1. 8H-SiC (space group P63mc), initial space group P63mc, form 2: RPBE calculated minimum direct energy gap 2.875 eV [expt.: SiC (cubic, F-43m): smallest direct gap 6.0 eV (300 K)]
2. zinc-blende GaP (space group F-43m), +0.5% biaxial strain in the (001) plane: HSE06@PBE calculated minimum direct energy gap 2.703 eV [expt.: unstrained GaP (F-43m): smallest direct gap 2.9 eV]
3. tetragonal PtS (space group P42/mmc): GGA-PBE calculated minimum direct energy gap 0.205 eV [expt.: band gap 0.64 eV (thermal gap)]
4. tetragonal GaBAs2 (space group P-4m2), under biaxial strain of +1% in the (001) plane: RPBE calculated minimum direct energy gap 0.705 eV
5. GaAs, under biaxial strain of -1.5% in the (111) plane: GGA-PBEsol calculated minimum direct energy gap 0.469 eV [expt.: unstrained GaAs (F-43m): band gap 1.35 eV (direct)]
6. hexagonal La2O3 (space group P-3m1), at 2.5 GPa: PBE0@PBE calculated minimum direct energy gap 6.547 eV [expt.: La2O3 (C-form, Ia-3): optical gap 5.6 eV (film, onset of strong absorption, UV absorption edge)]
7. rhombohedral AlBNAs (space group R3m), under an applied pressure of 2 GPa: HSE06 hybrid DFT calculated minimum direct energy gap 1.521 eV
8. rutile SnO2, under an applied pressure of 1.5 GPa: PBE0@PBE calculated minimum direct energy gap 3.525 eV [expt.: SnO2 (P42/mnm) at ambient pressure: band gap 3.6 eV (300 K, optical)]